Calculated properties

- C₄H₂N₁₀O₇ (space group Pc): PET-OMAD-S+D3(BJ) (machine-learned potential) average volume per atom 10.9 A^3/atom; vs lab value: volume 10.80 Å³/atom (173 K, diffraction)
- UIr2 (space group Fd-3m): SevenNet-l3i5 (machine-learned potential) average volume per atom 17.8 A^3/atom; vs lab value: volume 17.64 Å³/atom (diffraction)
- Al1 B1 Ga2 P3 Sb1 (space group P3m1), (0001)-plane biaxial strain: +0.75%: PET-MAD-S 1.6 (machine-learned potential) average volume per atom 20.2 A^3/atom
- Al4 Co1 Cu7 Mn4 (space group P-43m): SevenNet-0 (machine-learned potential) average volume per atom 12.9 A^3/atom
- Sn5Te7 (space group P-3m1): r2SCAN+rVV10 average volume per atom 31.9 A^3/atom
- Hg2InAlCl4 (space group Cm): PET-OMat-S (machine-learned potential) (remark: doubtful: it relaxed to a cell whose proportions differ from the given one's by over 8%) average volume per atom 36.7 A^3/atom
- hexagonal CdSe: TPSS average volume per atom 29.8 A^3/atom; vs lab value: volume 28.05 Å³/atom (diffraction)
- H1 I3 Si1 (space group P6₃), at a pressure of 2 GPa: r2SCAN+D3(BJ) average volume per atom 30.8 A^3/atom